At the DFT (r2SCAN) level, Ni₆PtFe (P4/mmm) (+3% uniaxial strain parallel to [110]) shows a net magnetic moment of 1.00 μB per atom.
At the vdW-DF-cx level, rhodium (P6₃/mmc) shows a lowest optical phonon at the zone centre (negative if imaginary) of 92.10 cm⁻¹.
According to HSE06@PBE, Ga2AlPAs2 (P3m1) (-0.75% biaxial strain in the (11-20) plane) has a computed band gap of 1.84 eV.
At the PET-OMAD-S+D3(BJ) (machine-learned potential) level, GeSn₃O₈ (Immm) shows a volume of 11.3 Å³ per atom.
According to DFT (PBEsol), Sc₃BAlN₅ (Cm) has a density of 3.903 g/cm³, a mean distance to the nearest neighbour of 1.869 Å, a lattice constant a of 10.79 Å, a lattice constant b of 2.971 Å, a lattice constant c of 7.565 Å and a β of the conventional cell of 121.6 °.
According to SevenNet-0+D3(BJ) (machine-learned potential), VTi₂HfO₈ (Cm) has a lowest optical phonon at the zone centre (negative if imaginary) of 57.11 cm⁻¹.
At the DFT (PBEsol) level, NbSi4C5 (P3m1) shows a density of 3.979 g/cm³, a mean distance to the nearest neighbour of 1.911 Å, a lattice constant a of 3.121 Å, a lattice constant c of 13.12 Å and a mean distance from the Nb site to its 4 nearest neighbours of 2.064 Å.
According to DFT (PBEsol), Ge₃Si₃N₈ (C2) (ε_biax = -1.5% in the (001) plane) (remark: doubtful) has a hole mass (harmonic mean over directions) of 1.422 m_e.
As measured, Hf0.5Zr0.5O2 (orthorhombic Pca2_1 (ferroelectric), Pca21) has a static permittivity of 32 (film, 10 nm, 300 K, capacitance-electric field measurement). According to DFT (PBEsol), HZO (Cmmm) (+3% equibiaxial strain in (001), other strain components zero) has a static dielectric constant of 44.3.
According to HSE06@PBE, Al₄TeSe₂S (P3) (ε_biax = +2% in the (0001) plane) has a computed smallest direct gap of 1.818 eV.
According to DFT (LDA), SrBa₃Te₄ (Pm3̄m) (-2% uniaxial strain parallel to [110]) has a computed smallest direct gap of 1.661 eV.
At the DFT (PBEsol) level, LiCuPO4 (R-3) (remark: not the ground state) shows a computed band gap of 0.00 eV.
According to DFT (LDA), AlCsSiO₄ (Pna2₁) has a formation energy of -3.15 eV per atom.
According to PET-MAD-S 1.6 (machine-learned potential), CdZn3Se4 (P3m1) has an elastic constant C44 of 20.14 GPa.
At the DFT (PBEsol) level, InAuCu (Imma) shows a computed band gap of 0.00 eV.
According to DFT (LDA), HgZn3S2Te2 (P3m1) (remark: doubtful: it includes the strain energy of another functional's geometry) has a formation energy of -0.45 eV per atom.
According to AM05, tetragonal tungsten disilicide (ε_biax = -1.5% in the (100) plane) has a lowest optical phonon at the zone centre (negative if imaginary) of 276.4 cm⁻¹.
According to PBE+U, Ni₄Cr₃MgO₁₂ (Im3̄) has a largest spin moment on one atom of 2.950 μB.
At the DFT (PBE) level, InGa7P5As3 (Cm) (+1% uniaxial strain along [010]) shows a hole mass (harmonic mean over directions) of 0.125 m_e, an energy relative to the unstrained cell of 0.727 meV/atom and a uniaxial stress, positive in tension of 1.104 GPa.
At the PET-OMat-S (machine-learned potential) level, Ga₄In₄As₇Sb (Amm2) shows a formation energy of -0.24 eV per atom.
At the SevenNet-0 (machine-learned potential) level, SnTiPb₂O₆ (I4/m) (under 8 GPa pressure) shows a volume of 12.6 Å³ per atom.
At the DFT (PBEsol) level, Sr2RuSnO6 (P4/mmm) shows a density of states within about 0.2 eV of the Fermi level of 0.385 states/eV per atom and a spin polarisation near the Fermi level of 14.64 %.
At the DFT (r2SCAN) level, Ru₂TaLi (Fm3̄m) shows an elastic constant C44 of 63.78 GPa, a Poisson's ratio (Hill average) of 0.345, a longitudinal speed of sound in a polycrystal of 5.054 km/s, a transverse speed of sound in a polycrystal of 2.460 km/s and an elastic Debye temperature of 340.6 K.
According to DFT (r2SCAN), NbV₂TiSi₄ (Pmm2) has a formation energy of -0.36 eV per atom.